DFT results

[HSE06] Nb5V (Cmmm, No. 65): calculated VBM–CBM gap = 0.00 eV
[MACE-MPA-0 (machine-learned potential)] MgCdZnSe3 (P3m1): lowest q = 0 optical phonon frequency ν_opt (minus sign if imaginary) = 36.54 cm-1
[SCAN] zinc-blende HgSe (F-43m), +2% biaxial strain in the (110) plane: strain energy = 5.329 meV atom⁻¹, average in-plane stress (tensile positive) = 1.509 GPa
[LDA] Au2InSi3 (P-4m2): volume = 19.2 Å³ per atom
[HSE06] LiRh2NiC (P4/mmm, No. 123), using the MgRh2NiC cell parameters: lowest q = 0 optical phonon frequency ν_opt (minus sign if imaginary) = 59.36 cm-1
[HSE06] MgPtAs (F-43m, No. 216) (remark: without LO-TO splitting): maximum zone-center phonon frequency (no LO-TO splitting) = 266 cm-1
[PBEsol] ZnAl2SnBi4 (I-42m, No. 121): lowest q = 0 optical phonon frequency ν_opt (minus sign if imaginary) = 31.01 cm-1
[PET-MAD-S 1.6 (machine-learned potential)] stannite Ag2ZnSnTe4 (remark: without LO-TO splitting): maximum zone-center phonon frequency (no LO-TO splitting) = 188 cm-1
[TPSS] BaCaMg2Au4Sn2 (C222) (remark: doubtful: it includes the strain energy of another functional's geometry): enthalpy of formation = -0.57 eV per atom
[r2SCAN+D3(BJ)-ATM] Mg2ZrTiO6 (C2/m) (remark: without LO-TO splitting): maximum zone-center phonon frequency (no LO-TO splitting) = 804 cm-1
[r2SCAN-L] TiTa3N4 (P-6m2, No. 187): enthalpy of formation = -1.20 eV per atom
[r2SCAN] BaSrAuP (F-43m) (remark: without LO-TO splitting): maximum zone-center phonon frequency (no LO-TO splitting) = 146 cm-1
[r2SCAN] Sr2GeSiN4 (I-4) (remark: doubtful): average electron effective mass = 0.35 m_e
[vdW-DF3-opt2] MgCd4Te2Se3 (P1): directionally averaged hole effective mass (harmonic mean) = 0.201 m_e
[r2SCAN+D3(BJ)] Mg2Zn2S3Te (Amm2, No. 38), -1.2% strain applied along the [010] axis: volume = 22.9 Å³ per atom
[r2SCAN] Co2AlSi (Fm-3m): lowest q = 0 optical phonon frequency ν_opt (minus sign if imaginary) = 252.3 cm-1
[SevenNet-l3i5 (machine-learned potential)] V2Pt3Zn (P4/mmm, No. 123), +1.5% strain applied along the [001] axis (remark: without LO-TO splitting): maximum zone-center phonon frequency (no LO-TO splitting) = 275 cm-1
[MN15-L] ferroelectric lithium niobate (R3c, No. 161), (0001)-plane biaxial strain: -2%: calculated E_g (direct) = 4.373 eV; vs experiment: unstrained LiNbO3 (R3c): smallest direct gap 4.12 eV (optical absorption)
[SevenNet-0+D3(BJ) (machine-learned potential)] CdAl2SnO6 (P-3m1, No. 164): VRH shear modulus G = 48.86 GPa, E_VRH = 127.5 GPa, elastic constant C11 = 228.5 GPa, elastic constant C12 = 104.5 GPa, elastic constant C13 = 86.59 GPa, elastic constant C33 = 95.91 GPa
[r2SCAN] Ga3Al2N5 (Imm2, No. 44): crystallographic density D_x = 5.035 g/cm^3, average nearest-neighbour interatomic distance = 1.909 Å, a-axis lattice constant = 3.144 Å, lattice parameter b = 15.72 Å, c = 4.445 Å, average distance from the N site to its 4 nearest neighbors = 1.926 Å
[MACE-MPA-0 (machine-learned potential)] Hf2InN (R-3m) (remark: without LO-TO splitting): maximum zone-center phonon frequency (no LO-TO splitting) = 353 cm-1
[PET-OMat-S (machine-learned potential)] Sn2Ge3SiN8 (R3m, No. 160), +1.5% strain applied along the [0001] axis: mean κ_lat (T = 300 K) = 7.902 W/(m K), basal-plane (⊥ c) lattice thermal conductivity at T = 300 K = 8.245 W/(m K), c-axis lattice thermal conductivity at 300 K = 7.217 W/(m K), directionally averaged lattice thermal conductivity at 300 K without isotope scattering = 8.084 W/(m K)
[LDA] InGeCrF6 (P3, No. 143): volume = 15.0 Å³ per atom
[r2SCAN] LiCu2Rh3S6 (R-3, No. 148): directionally averaged hole effective mass (harmonic mean) = 0.589 m_e, ω_max(Γ) of the simulation cell = 379.5 cm-1